First-principles data

We ran HSEsol on monoclinic ordered Ge0.5Si0.5O2 [P21] and found that its theoretical min. direct gap is 6.013 eV. We ran GGA-PBEsol on cubic SrZrO3 [Pm-3m] (at 5 GPa) (remark: without LO-TO splitting) and found that its highest-frequency Γ mode without LO–TO splitting is 598 cm^-1. When rhombohedral Mn3Co3S8 [R-3m] (-1.2% biaxial strain in the (0001) plane) is calculated with MACE-MPA-0 (machine-learned potential), the cell volume per atom is 15.1 Å³/atom. When monoclinic NiAgCu2 [P21/m] (-3% biaxial strain in the (010) plane) is calculated with EAM (force field), the strain-induced change in total energy is 12.22 meV per atom and the avg. in-plane stress (+ = tension) is -4.762 GPa. When tetragonal Ca2ScTaO6 [P4/mmm] is calculated with SevenNet-0 (machine-learned potential) (remark: without LO-TO splitting), the highest-frequency Γ mode without LO–TO splitting is 809 cm^-1. Experiment gives unstrained In6WO12 (R-3) a volume of 12.19 Å³/atom (diffraction). We ran GGA-PBEsol on rhombohedral In6WO12 [R-3] (+1.5% biaxial strain in the (0001) plane) and found that its cell volume per atom is 12.5 Å³/atom. We ran PW91 on monoclinic YScAl2N4 [C2] and found that its cell volume per atom is 11.1 Å³/atom. In the lab, unstrained Cu (Fm-3m) shows a volume of 11.79 Å³/atom (293 K, diffraction). When fcc Cu (-1% biaxial strain in the (001) plane) is calculated with GGA-PBE, the cell volume per atom is 12.0 Å³/atom.